First-principles data

With LDA+U, we obtain for Al2O11Ti4 in P-1 a calculated bandgap of 2.82 eV.

With HSE06 hybrid DFT, we obtain for Br6CdGaRb in P312 (lattice parameters set to RbCdInBr6 values) a calculated bandgap of 3.56 eV.

Calculations on BrCoF in P21/m with r2SCAN meta-GGA yield a calculated bandgap of 1.34 eV.

With evGW@r²SCAN, we obtain for SrMoO4 in Cmcm a calculated bandgap of 7.35 eV.

With SCAN0, we obtain for O8PbSnSrTi2 in Cm (lattice parameters set to SrCaTi2SnO8 values) a calculated bandgap of 4.27 eV.

Calculations on NbRuSi in P-6m2 with rev-vdW-DF2 yield a calculated bandgap of 0.00 eV. Measurements on NbRuSi (TiFeSi type, oI36, Ima2) find a band gap of 0 eV (a metal, no gap).

Calculations on PtS in P42/mmc (+1% uniaxial strain along [100]) with evGW0@r²SCAN yield a calculated bandgap of 1.41 eV. Experiment gives unstrained PtS (P42/mmc) an optical gap of 0.8 eV (298 K).

With HSE06 hybrid DFT, we obtain for Ge3SeSn2Te4 in R3m a calculated bandgap of 0.73 eV.

With HISS, we obtain for AgGaTi6 in P-6m2 a calculated bandgap of 0.00 eV.

Calculations on Cu2Se4ZnZr in I-42m ([001]–[100] shear strain: +3%) with HSE12 yield a calculated bandgap of 2.12 eV.

Calculations on AsTe2 in C2/m (lattice parameters set to SbTe2 values) with r²SCAN+D3(BJ) yield a calculated bandgap of 0.20 eV.

With rSCAN, we obtain for Ga3AlAsSb3 in Pmm2 a calculated bandgap of 0.52 eV.

With HSE06 hybrid DFT, we obtain for WPt8 in I4/mmm a calculated bandgap of 0.00 eV.

Calculations on F4O2Rb2S in I4/mmm with DFT-LDA yield a calculated bandgap of 4.33 eV.

Calculations on AgBr3IK3 in Cm with RS-DDH yield a calculated bandgap of 5.30 eV.

Calculations on Li3PS4 in P-43m with SCAN+rVV10 yield a calculated bandgap of 3.42 eV.

Calculations on Ga6P2As3Sb in P-4m2 with B3PW91 yield a calculated bandgap of 1.55 eV.

With r2SCAN meta-GGA, we obtain for Ga2La3Zn in P4/mmm a calculated bandgap of 0.00 eV.

Calculations on wurtzite TeZn in P63mc (under uniaxial strain of +4.5% in the [0001] direction) with DD-RSH-CAM yield a calculated bandgap of 2.09 eV. Experimentally, TeZn (P63mc) has a band gap of 2.3 eV (nanostructure, micro-photoluminescence of single nanowires at room temperature).

Calculations on InGa2AlAs4 in Amm2 (-1% uniaxial strain along [100]) with HSE06 hybrid DFT yield a calculated bandgap of 1.12 eV.

Calculations on Ga4Sb2SnTe in I-42m with rev-vdW-DF2 yield a calculated bandgap of 0.00 eV.

Calculations on F6Te in Im-3m (under an applied pressure of 8 GPa) with r²SCAN+D3(BJ) yield a calculated bandgap of 5.89 eV.

With r2SCAN meta-GGA, we obtain for Al4CuInO8 in R3m (lattice parameters set to CuAl4GaO8 values) a calculated bandgap of 1.00 eV.

With HSE06 hybrid DFT, we obtain for MgN2Zr in I41/amd (biaxial ε∥ = -1%, (001) plane) a calculated bandgap of 1.65 eV.

Calculations on L11 AgPt with HSE06 hybrid DFT yield a calculated bandgap of 0.00 eV.

Calculations on PtS3Se3Sn2 in P3m1 with HSE06 hybrid DFT yield a calculated bandgap of 0.89 eV.

With WC, we obtain for Ga3La4Si5 in Cm (lattice parameters set to Sc4Ga3Si5 values) a calculated bandgap of 0.00 eV.

Calculations on AlGa2N3 in Imm2 with HSE06 hybrid DFT yield a calculated bandgap of 3.77 eV. In experiments on AlGa2N3 (alloy, P63mc), the band gap is 4.09 eV (film, photoluminescence peak).

Calculations on Mg2Mn5STe6 in R3m (lattice parameters set to Mg2Zn5STe6 values) with HSE06 hybrid DFT yield a calculated bandgap of 1.24 eV.

With HSE06+D3, we obtain for AgCNO in Cmcm (biaxial ε∥ = +0.8%, (010) plane) (remark: doubtful: it relaxed to a cell whose proportions differ from the given one's by over 8%) a calculated bandgap of 3.58 eV. In the lab, unstrained AgCNO (Cmcm) shows an optical gap of 4.0 eV (optical).

Calculations on CsSrP in R-3m with HSE06 hybrid DFT yield a calculated bandgap of 0.50 eV.

With vdW-DF, we obtain for CTa2Zn in R-3m a calculated bandgap of 0.00 eV.